## Ti3Si (Pmmn, #59)
TPSS results
ΔEf: -0.51 eV atom⁻¹

## niobium disulfide (NbS2) (R-3m, #166)
r2SCAN results
remark: doubtful: it includes the strain energy of another functional's geometry
ΔEf: -1.13 eV atom⁻¹
measured: NbS2 (phase not stated): formation enthalpy -356 kJ/mol (298.15 K)

## WPtPd (Imm2, #44)
MS-B86bl results
remark: doubtful: it includes the strain energy of another functional's geometry
ΔEf: -0.28 eV atom⁻¹

## Sc6HfZr (P-1), 2 + 2 superlattice
PBEsol results
ΔEf: 0.00 eV atom⁻¹

## Ga2AlInO4 (R-3m, #166), 1/1 SL
SevenNet-l3i5 (machine-learned potential) results
ΔEf: -1.61 eV atom⁻¹

## Mn2Co4SiGe (P4/mmm, #123), 1/1 SL
RPA@PBEsol results
remark: doubtful: it includes the strain energy of another functional's geometry
ΔEf: -0.31 eV atom⁻¹

## B2 HfRu (Pm-3m, #221)
MS-PBEl results
remark: doubtful: it includes the strain energy of another functional's geometry
ΔEf: -0.85 eV atom⁻¹
measured: formation enthalpy -183.6 kJ/mol (calorimetry)

## La4Au3Ga (Pmm2, #25)
PET-OMat-S (machine-learned potential) results
ΔEf: -0.76 eV atom⁻¹

## LiTlCl4 (C2/m)
vdW-DF3-opt1 results
ΔEf: -1.24 eV atom⁻¹

## Mn4Al2InGa (P4/mmm, #123), 2/2 SL
PBEsol results
ΔEf: -0.07 eV atom⁻¹

## MnPtSe2S2 (P21/m, #11), 2/2 SL
rev-vdW-DF2 results
ΔEf: -0.46 eV atom⁻¹

## BaCoRhP2 (I-4m2, #119)
PBEsol results
ΔEf: -0.91 eV atom⁻¹

## Ru2SiGe (Fm-3m), 1 + 1 superlattice
RPA@r2SCAN results
ΔEf: -0.38 eV atom⁻¹

## CaMgSn2O6 (Amm2, #38), 1/1 SL
SevenNet-0+D3(BJ) (machine-learned potential) results
ΔEf: -2.25 eV atom⁻¹

## ZrPd2Ga (P63/mmc)
PET-OMAD-S (machine-learned potential) results
ΔEf: -0.79 eV atom⁻¹

## Ba4Sb2Sn2AsP (Pm, #6), 1/1 SL
r2SCAN results
ΔEf: -0.99 eV atom⁻¹